When SrMgSi (Pnma) (at 300 K) is calculated with r2SCAN, the lattice thermal conductivity is 3.7 W/(m K), the isotopically pure lattice thermal conductivity is 3.7 W/(m K), the lattice thermal conductivity in 100 nm grains is 2.4 W/(m K), the lattice thermal diffusivity is 2.4 mm²/s, the isochoric heat capacity is 1.52 MJ/(m³ K) and the heat capacity weighted anharmonic linewidth percent of frequency is 1.6.
When Al4ThC4 (I4/m, tetragonal) is calculated with r2SCAN, the calculated least direct gap is 0.57 eV and the calculated band gap with spin-orbit coupling is 0.13 eV.
We ran r2SCAN on PdRuTi2Sb2 (I-42d, tetragonal) and found that its electron Frohlich coupling is 0.427, its electron polaron binding is 14 meV, its electron polaron mass is 1.5 m_e, its hole Frohlich coupling is 0.375, its hole polaron binding is 12 meV and its hole polaron mass is 1.1 m_e.
When PrNiIn (P-62m) is calculated with r2SCAN, the mean on site force constant (Pr) is 84 N/m, the mean on site force constant (Ni) is 52 N/m and the mean on site force constant (In) is 88 N/m.
We ran r2SCAN+SOC on holes in NH4BeF3 (P21/c) (remark: The holes are so heavy that they may hop rather than move in bands, which the calculation assumes) and found that its Seebeck coefficient at 300 K (doping 1e+18 per cm³) is 802 μV/K, its Seebeck coefficient at 300 K (doping 1e+19 per cm³) is 604 μV/K, its Seebeck coefficient at 300 K (doping 1e+20 per cm³) is 405 μV/K and its Seebeck coefficient at 300 K (doping 1e+21 per cm³) is 207 μV/K.
When NiO2 (R-3m) is calculated with r2SCAN+U and r2SCAN+U+rVV10, the highest polar longitudinal frequency is 699 cm-1.
We ran r2SCAN+SOC on electrons in the conduction band of Au2Ba5O8 (I4/mmm, tetragonal) and found that its Seebeck coefficient at 300 K (doping 1e+18 per cm³) is -437 μV/K, its Seebeck coefficient at 300 K (doping 1e+19 per cm³) is -245 μV/K, its Seebeck coefficient at 300 K (doping 1e+20 per cm³) is -89 μV/K and its Seebeck coefficient at 300 K (doping 1e+21 per cm³) is -20 μV/K.
When alpha-quartz BeF2 is calculated with r2SCAN, the nearest neighbours (Be–F) is 1.55 Å.
We ran r2SCAN+U and HSE06 on BaMnSnF6 (P3) and found that its largest longitudinal e is 1.06 C/m², its largest longitudinal d is 24.0 pC/N, its largest shear d is 47.2 pC/N, its size of hydrostatic d is 9.8 pC/N, its largest longitudinal g is 119 mV m/N and its largest thickness coupling k2 is 7.2 %.
We ran r2SCAN on Y2SrO4 (Pnma, orthorhombic) (at T = 300 K) and found that its lattice thermal conductivity is 4.4 W/(m K), its isotopically pure lattice thermal conductivity is 4.4 W/(m K), its lattice thermal conductivity in 100 nm grains is 3.4 W/(m K), its lattice thermal diffusivity is 1.9 mm²/s, its isochoric heat capacity is 2.37 MJ/(m³ K) and its heat capacity weighted anharmonic linewidth percent of frequency is 2.4. In experiments on it, the thermal conductivity is 7.6 W/(m K) (polycrystal, 99% dense, 300 K, laser flash with DSC heat capacity).
When PtSe2 (R-3m, rhombohedral) is calculated with r2SCAN+rVV10, the mean phonon frequency is 166 cm-1, the Debye temperature of the mean phonon frequency is 319 K, the widest phonon gap is 0 cm-1, the zero point energy is 30.9 meV/atom and the isochoric specific heat at 298 K is 0.200 J/(g K).
When MnS2C2N2 (C2/m, monoclinic) is calculated with r2SCAN+rVV10, the magnetic moment is 0.00 μB/atom.
When CuBiO3 (P2_1/c, monoclinic) (at T = 600 K) is calculated with r2SCAN, the frequency below which heat is carried (50%) is 38 cm-1 and the frequency below which heat is carried (90%) is 195 cm-1.
When hole-type charge carriers in elpasolite YNaCs2Br6 is calculated with r2SCAN+SOC, the Seebeck coefficient at 300 K (doping 1e+18 per cm³) is 655 μV/K, the Seebeck coefficient at 300 K (doping 1e+19 per cm³) is 457 μV/K, the Seebeck coefficient at 300 K (doping 1e+20 per cm³) is 268 μV/K and the Seebeck coefficient at 300 K (doping 1e+21 per cm³) is 112 μV/K.
We ran r2SCAN+rVV10 on Bi3Sr (Pm-3m, cubic) (remark: without LO-TO splitting) and found that its highest zone-center phonon is 120 cm-1.
We ran r2SCAN+rVV10 on ordered HgTe0.75S0.25 (P-4m2, tetragonal) and found that its nearest neighbours (Hg–S) is 2.61 Å and its nearest neighbours (Hg–Te) is 2.81 Å.
When MoGaCa2O6 (P2_1/c, monoclinic) is calculated with r2SCAN+U, the highest phonon frequency is 799 cm-1, the mean phonon frequency is 342 cm-1, the Debye temperature of the mean phonon frequency is 657 K, the widest phonon gap is 88 cm-1, the zero point energy is 63.7 meV/atom and the isochoric specific heat at 298 K is 0.572 J/(g K).
When Cu2FeSnS4 (P-42m) is calculated with r2SCAN+U and PBEsol+U (remark: signs depend on the cell's orientation), the piezoelectric strain coefficient (d14) is -2.7 pC/N and the piezoelectric strain coefficient (d36) is -2.9 pC/N.
We ran r2SCAN+U on MgNiCoF6 (P-31c) (at 600 K) and found that its frequency below which heat is carried (50%) is 77 cm-1 and its frequency below which heat is carried (90%) is 212 cm-1.
When alpha-P3N5 (C2/c, monoclinic) (at T = 600 K) is calculated with r2SCAN, the median free path (heat carriers) is 3.1 nm, the median speed (heat carriers) is 4.2 km/s and the median lifetime (heat carriers) is 0.79 ps.
When HoCsSiS4 (P2_12_12_1, orthorhombic) is calculated with r2SCAN and r2SCAN+rVV10 (remark: signs depend on the cell's orientation), the Pockels coefficient (r52) is 0.70 pm/V, the Pockels coefficient (r63) is 0.30 pm/V and the Pockels coefficient (r41) is 0.25 pm/V.
We ran r2SCAN on Sn2PdFeNb2 (I-42d, tetragonal) (remark: signs depend on the cell's orientation) and found that its piezoelectric strain coefficient (d14) is 21.6 pC/N and its piezoelectric strain coefficient (d36) is 34.5 pC/N.
When ordered Sr0.5Ca0.5O2 (C2, monoclinic) is calculated with r2SCAN (remark: signs depend on the cell's orientation), the piezoelectric stress coefficient (e14) is -0.01 C/m², the piezoelectric stress coefficient (e16) is -0.06 C/m², the piezoelectric stress coefficient (e21) is -0.10 C/m², the piezoelectric stress coefficient (e22) is -0.09 C/m², the piezoelectric stress coefficient (e23) is -0.06 C/m² and the piezoelectric stress coefficient (e25) is 0.00 C/m².
When Zn2(PO4)(OH) (P-1) is calculated with r2SCAN, the mean on site force constant (Zn) is 163 N/m, the mean on site force constant (H) is 274 N/m, the mean on site force constant (P) is 992 N/m and the mean on site force constant (O) is 352 N/m.
We ran r2SCAN+SOC on electrons in the conduction band of BiTeI (P3m1, trigonal) (remark: The undoped crystal's own electrons and holes change the coefficient by 10 μV/K or more up to 10¹⁸ per cm³ at 600 K and up to 10¹⁹ at 900 K, and the second set's often at heavier doping and lower temperature too. Those values hang on the gap, and on giving electrons and holes the same relaxation time. r2SCAN usually makes a gap too narrow. HSE06 gives these bands a gap of 0.44 eV) and found that its Seebeck coefficient at 300 K (doping 1e+18 per cm³) is -351 μV/K, its Seebeck coefficient at 300 K (doping 1e+19 per cm³) is -158 μV/K and its Seebeck coefficient at 300 K (doping 1e+20 per cm³) is -55 μV/K.
When VTa9O25 (I-4, tetragonal) is calculated with r2SCAN, the strongest Raman line is 661 cm-1, the strongest Raman line percent of area is 13, the strongest Raman line efficiency is 260 ×10⁻⁹ per cm per sr, the total Raman efficiency is 1900 ×10⁻⁹ per cm per sr and the mean electronic permittivity is 4.73.
When ordered FeSe0.5S1.5 (Pm, monoclinic) is calculated with r2SCAN, the strongest Raman line is 307 cm-1, the strongest Raman line percent of area is 45, the strongest Raman line efficiency is 15000 ×10⁻⁹ per cm per sr, the total Raman efficiency is 33000 ×10⁻⁹ per cm per sr and the mean electronic permittivity is 16.25.
When MgInGaSe4 (I-4) is calculated with r2SCAN and r2SCAN+rVV10, the electronic permittivity is 5.80, the ionic permittivity is 2.98, the refractive index is 2.41, the birefringence is 0.051, the reflectance below the gap is 0.171 and the electronic polarisability is 27.7 Å³ per formula unit.
We ran r2SCAN on the 2p core orbital of cobalt in Co7W (P-6m2, hexagonal) (reference: CoTe2, in space group 164) and found that its binding energy from the Fermi level is 778.29 eV, its binding energy shift is 0.23 eV, its initial state part of the shift is 0.72 eV and its screening part of the shift is -0.49 eV.
When IrCaSi3 (I4mm, tetragonal) is calculated with r2SCAN, the plasma energy (a) is 4.2 eV and the plasma energy (c) is 4.9 eV.
When hole-type charge carriers in Bi2HoO4Br (P4/mmm, tetragonal) is calculated with r2SCAN+SOC, the Seebeck coefficient at 900 K (doping 1e+18 per cm³) is 748 μV/K, the Seebeck coefficient at 900 K (doping 1e+19 per cm³) is 550 μV/K, the Seebeck coefficient at 900 K (doping 1e+20 per cm³) is 354 μV/K and the Seebeck coefficient at 900 K (doping 1e+21 per cm³) is 171 μV/K.
When holes in HfNiSi (Pnma) is calculated with r2SCAN+SOC (remark: The undoped crystal's own electrons and holes change the coefficient by 10 μV/K or more up to 10²⁰ per cm³ at 300 K, up to 10²¹ at 600 K and up to 10²¹ at 900 K, and the second set's often at heavier doping and lower temperature too. Those values, of which some even have their sign reversed, hang on the overlap, and on giving electrons and holes the same relaxation time. HSE06 gives these bands no gap), the highest power factor over relaxation time (300 K) is 4.5 ×10¹⁰ W/(m K² s), the highest power factor over relaxation time (600 K) is 4.2 ×10¹⁰ W/(m K² s) and the highest power factor over relaxation time (900 K) is 0.041 ×10¹⁰ W/(m K² s).